Simulation summary

Within PW91, HgZnS₂ (space group P3m1) (biaxial ε∥ = -0.5%, (101̄0) plane) is found to have a calculated direct band gap of 0.468 eV.
Experimentally, MgZnO2 (alloy, P63mc) has a band gap of 4.5 eV (film). MgZnO₂ (space group R3̄m) was studied in PBE+D3, where its calculated Eg equals 2.6 eV.
Experimentally, SiC (15-layer polytype, R3m) has a size of the birefringence of 0.0474 (doped, at 584 nm, interference fringes in a prism). Experimentally, unstrained SiC (15R, R3m) has an electronic permittivity of 6.52 (in the basal plane, 300 K) and a refractive index of 2.6503 (at 589 nm, in the basal plane, prism minimum deflection). 15R-SiC (space group R3m) (biaxial ε∥ = +0.5%, (0001) plane) was studied in DFT (r2SCAN), where its min. optical phonon freq. at Γ (imag. as negative) equals 170.4 cm⁻¹, its mean electronic dielectric constant ε∞ equals 6.633, its mean long-wavelength refractive index equals 2.576 and its signed birefringence (nε − nω) equals 0.035.
Within DFT (r2SCAN), GaSBr (space group Pmmn) is found to have a calculated Eg of 1.7 eV.
Within LAK, stishovite (SiO₂) (space group P4₂/mnm) is found to have an energy relative to the P6422 phase of 215.4 meV per atom.
Within DFT (r2SCAN), MnFe₃B₄ (space group Pm) is found to have a DOS near EF (about ±0.2 eV) of 0.541 states/eV per atom, a degree of spin polarisation around EF of -24.38 % and a max. atomic spin moment ms of 2.271 μ_B.
Sr₂HfPbO₆ (space group I4/m) was studied in DFT (LDA) (remark: doubtful), where its orientationally averaged effective hole mass (harmonic average) equals 2.530 m0.
Within DFT-PBE, delta-TiH2 (space group Fm-3m) (-1.5% biaxial strain in the (110) plane) (remark: without LO-TO splitting) is found to have a top zone-centre optical mode of 1334 cm⁻¹.
Co₂PtPd (space group Cmmm) (AFM stacking of FM (010) layers) was studied in DFT-PBE, where its density equals 13.02 g/cm^3 and its mean nearest-neighbour distance equals 2.645 angstrom.
Within DFT-PBEsol, MnPdNiIn (space group F-43m) is found to have a calculated Eg of 0.0 eV.
A 2D sheet of WMoO₆ was studied in PET-MAD-S 1.6 (machine-learned potential) (remark: without LO-TO splitting), where its top zone-centre optical mode equals 1051 cm⁻¹.
Within DFT-PBEsol, WC-type TaN (+1% biaxial strain parallel to (0001), zero out-of-plane strain) is found to have a DOS near EF (about ±0.2 eV) of 0.037 states/eV per atom, a total energy per atom referenced to zero strain of 5.761 meV per atom and an average of the two in-plane principal stresses (tension taken as positive) of 8.479 GPa.
Within optB88-vdW, Mn2PBr (space group P3m1) is found to have a formation energy of -0.3 eV per atom.
Within SevenNet-l3i5 (machine-learned potential), AlNbO₄ (space group P4̄m2) (remark: without LO-TO splitting) is found to have a top zone-centre optical mode of 671 cm⁻¹.
Within DFT-PBEsol, ScAl3O6 (space group R32) (R32 order with 38% unlike pairs) is found to have a relative energy E_rel (reference: R3 ordering) of 4.887 meV per atom.
HfZrTi₂O₈ (space group C222) (biaxial ε∥ = +1.5%, (001) plane) was studied in PW91 (remark: doubtful), where its electron effective mass m* equals 0.80 m0.
Within DFT (r2SCAN), SiWO₅ (space group I4mm) (P = 5 GPa) is found to have a calculated direct band gap of 2.135 eV.
In experiments on GeO2 (P3121), the volume is 13.53 Å³/atom (diffraction). Within DFT-PBE, alpha-quartz GeO₂ (space group P3₁21) is found to have a volume of 14 Å³/atom.
Within DFT (LDA), Fe₂RuPb (space group Fm3̄m) (same cell size and shape as Fe₂RuGa) is found to have a DOS near EF (about ±0.2 eV) of 1.269 states/eV per atom, an average Fermi velocity of 2.133 10⁵ m/s, a degree of spin polarisation around EF of -16.75 % and a max. atomic spin moment ms of 1.412 μ_B.
Co2AgAl3 (space group Cm) was studied in SevenNet-0 (machine-learned potential), where its formation energy equals -0.3 eV per atom.
Within MACE-MPA-0 (machine-learned potential), Sn2GeSiO8 (space group I-4) is found to have an incompressibility of 191 GPa.
Within DFT (LDA), MgSnGe₂N₄ (space group Cm) is found to have a volume of 13 Å³/atom.
Within DFT-PBE, Mg₃In₃Si₂ (space group Pm) (-3.6% biaxial strain parallel to (001), zero out-of-plane strain) is found to have a DOS near EF (about ±0.2 eV) of 0.340 states/eV per atom, a total energy per atom referenced to zero strain of 20.95 meV per atom and an average of the two in-plane principal stresses (tension taken as positive) of -4.436 GPa.
In the lab, Rb2HfF6 (P-3m1) shows a volume of 17.43 Å³/atom (diffraction). Within DFT-PBE, Rb2HfF6 (space group P-3m1) is found to have a volume of 18 Å³/atom.
SiGe₃C₄ (space group P4̄3m) (+1% strain applied along the [001] axis) was studied in DFT-PBEsol, where its volume equals 12 Å³/atom.
Ga3P2N (space group Cc) (-0.8% uniaxial strain along [010]) was studied in HSE06@PBE, where its calculated Eg equals 1.8 eV.
half-Heusler LuPtBi was studied in DFT (r2SCAN), where its min. optical phonon freq. at Γ (imag. as negative) equals 117.7 cm⁻¹.
Mo₂Re₂ZnAl (space group Cm) (biaxial ε∥ = +1.2%, (100) plane) was studied in PET-OMAD-S (machine-learned potential), where its volume equals 15 Å³/atom.
A 2D sheet of MoSnSe₄ (same cell size and shape as VSnSe₄) was studied in WC, where its DOS near EF (about ±0.2 eV) equals 0.658 states/eV per atom.
Ge₅Si₁₁ (space group Pm) (biaxial ε∥ = +1%, (001) plane) was studied in GFN1-xTB (tight binding), where its volume equals 23 Å³/atom.
Within DFT-PBEsol, NbInS2 (space group P-6m2) is found to have a DOS near EF (about ±0.2 eV) of 0.311 states/eV per atom.
BeFeNi₂ (space group P4/mmm) (biaxial ε∥ = +1.5%, (001) plane) was studied in DFT-PBE, where its volume equals 10 Å³/atom.